Calculated properties

[HSE06@PBE] Sn3CdMgSe5 in Cm: calculated direct band gap = 1.021 eV
[HSE06@PBE] SnSi2O6 in C222, uniaxial [010] strain of -1.2%: calculated direct band gap = 5.160 eV
[HSE06@PBE] SnMgSTe in R3m, ε_biax = -1.5% in the (0001) plane, all other strains zero: calculated direct band gap = 1.351 eV
[HSE06@PBE] double perovskite Sr2MgMoO6 in I4/m: calculated direct band gap = 4.095 eV [observed: band gap 2.7 eV (powder, diffuse reflectance)]
[PBE] Zn3SeTe2 in P3m1: calculated direct band gap = 0.542 eV
[r²SCAN] AlBN2 in P-6m2: calculated direct band gap = 3.005 eV
[B3PW91] TiGeO4 in F-43m: calculated direct band gap = 6.423 eV
[HSE06@PBE] M'-YTaO4, initial space group Pc: calculated direct band gap = 6.371 eV [observed: YTaO4 (C2/c): optical gap 5.0 eV (single crystal, absorption edge from Tauc plots of polarized transmittance)]
[r²SCAN] spinel Co3O4: calculated direct band gap = 1.047 eV
[PBE] PbSb2O6 in P-31m, +0.5% (11-20) biaxial strain: calculated direct band gap = 2.426 eV
[GW (G₀W₀@PBE)] GaBN2 in P3m1: calculated direct band gap = 4.779 eV
[PBEsol] Ag2GeS3 in Cmc21: calculated direct band gap = 0.594 eV [observed: smallest direct gap 2.13 eV (powder, UV-vis diffuse reflectance)]